When Lu3Pd2Ga9 (Immm) is calculated with r2SCAN, the E_form is -0.64 eV atom⁻¹. When PdBi (P6_3/mmc) is calculated with r2SCAN, the E_form is -0.29 eV atom⁻¹. In the lab, SrHfO3 (Pnma) shows a formation enthalpy of -1784 kJ/mol (298 K, Kubaschewski's thermochemical tables). When orthorhombic perovskite strontium hafnate (Pnma) (spin-unpolarized) is calculated with r2SCAN+rVV10, the E_form is -3.74 eV atom⁻¹. When Y3C2 (P-3m1) is calculated with r2SCAN, the E_form is -0.42 eV atom⁻¹. When Cu16ScIn7Al8Se16S16 (P1) is calculated with r2SCANh, the E_form is -0.82 eV atom⁻¹. We ran r2SCAN+rVV10 on Ba2Ag(PO4)2 (C2/m) and found that its E_form is -2.62 eV atom⁻¹. We ran r2SCAN+rVV10 on Ga2GeSe (I-42d) and found that its E_form is -0.34 eV atom⁻¹. When Nb3SI3Br4 (P3m1) is calculated with rev-vdW-DF2, the E_form is -0.88 eV atom⁻¹.